DFT results

With EAM (force field), we obtain for the (010) facet of CoMo2W2 [No. 8] (t_film = 6.3 Å) a surface energy σ of 2.65 J m⁻².

With r2SCAN, we obtain for a neutral Co antisite on the La site in PtCo3La2As4 [No. 115] (30 atoms per supercell) a density of electronic states g(E) within roughly 0.4 eV on either side of the Fermi level of 0.500 states/eV per atom, a spin polarisation of the electronic states near the Fermi level of -7.99 %, a total magnetic moment per cell of 6.346 Bohr magnetons and a maximum local spin moment of 1.851 Bohr magnetons.

Calculations on a neutral Rh antisite on the Cu site in Cu2RhSc [No. 123] (32 atoms per supercell) with HSE06 yield a density of electronic states g(E) within roughly 0.4 eV on either side of the Fermi level of 0.133 states/eV per atom.

With PBEsol, we obtain for a (001) film of MgZrN2 (about 11 Å thick ({11-20} on the underlying hexagonal axes), with Cd for the outermost Mg) a calculated band gap of 1.44 eV.

Calculations on a (0001) film of BaSn3 (about 8 Å thick, with Ga for the outermost Sn) with PBEsol (remark: doubtful) yield a density of electronic states g(E) within roughly 0.2 eV on either side of the Fermi level of 0.387 states/eV per atom.

With HSE06, we obtain for the (101) facet of ordered Ta0.2Nb0.8Mn [No. 123] (t_film = 11.9 Å) a work function of 3.70 eV.

Calculations on m-lanthanum orthoniobate with r2SCAN+rVV10 yield a calculated widest gap in the density of states around E_F of 4.215 eV and a calculated gap between the highest occupied and lowest unoccupied levels of 4.215 eV. As measured, it has an optical gap of 4.35 eV (from a fit that allows for excitons, at an unstated temperature, by diffuse reflectance, on a powder).

With r2SCAN+rVV10, we obtain for ordered WS0.75Te1.25 [No. 8] an average distance d_avg from S to the 3 nearest atoms of 2.424 angstrom.

Calculations on the (010) facet of Al4Ni2HfY [No. 38] (t_film = 10.1 Å) with HISS yield a density of electronic states g(E) within roughly 0.2 eV on either side of the Fermi level of 0.316 states/eV per atom.

Calculations on the (001) facet of PdYMg2 [No. 63] (t_film = 8.2 Å) with r2SCAN yield a surface energy σ of 1.03 J m⁻².

Calculations on a neutral O vacancy defect (3-fold site) in Bi2CuFeO6 [No. 146] (40 atoms per supercell) with r2SCAN+rVV10 (remark: not the ground state; doubtful) yield a total magnetic moment per cell of 14 Bohr magnetons and a maximum local spin moment of 3.732 Bohr magnetons.

With PBEsol, we obtain for the (11-20) facet of SnTaSe2 [No. 187] (t_film = 8.5 Å) a density of electronic states g(E) within roughly 0.2 eV on either side of the Fermi level of 0.382 states/eV per atom.

With vdW-DF2, we obtain for a neutral Hf vacancy defect (site 3 of 3) in ZrHf5N5 [No. 12] (vs. pure elements, 33 atoms/cell) (remark: doubtful: it includes the strain energy of another functional's geometry) a formation enthalpy of 1.55 eV.

With r2SCAN, we obtain for As substituting for C (next to 6 Sc) in ScYCSe [No. 164] (site fraction 1/8) a density of electronic states g(E) within roughly 0.4 eV on either side of the Fermi level of 0.161 states/eV per atom.

With PBEsol, we obtain for a (110) thin film of ordered Mg0.8Zn0.2Ag (around 9 angstroms thick, outermost magnesium swapped out for aluminum) an average nearest-neighbor distance ⟨d_NN⟩ of 2.758 angstrom, an out-of-plane distance between the outermost atoms of 7.252 angstrom and a distance from a substituted site to the nearest host atom in the film of 2.741 angstrom.

Calculations on Sn2InAg [No. 123] with HSE06 yield a calculated band gap of 0.00 eV.